MACE-MPA-0+D3(BJ) (machine-learned potential) run on Na2TaNbO6 in R-3 finished: V/N = 12.0 A^3/atom
DFT (r2SCAN) run on hcp Cd in P63/mmc, [11-20] axis strained uniaxially by +2.25% finished: V/N = 22.1 A^3/atom; vs measured: unstrained Cd (P63/mmc): volume 21.59 Å³/atom (diffraction)
DFT (r2SCAN) run on CdTe, [001] axis strained uniaxially by -0.8% finished: V/N = 35.2 A^3/atom; vs measured: unstrained CdTe (F-43m): volume 34.01 Å³/atom (diffraction)
DFT (PBEsol) run on Na2TaBiO6 in P4/mmm, [100] axis strained uniaxially by -2% finished: V/N = 13.3 A^3/atom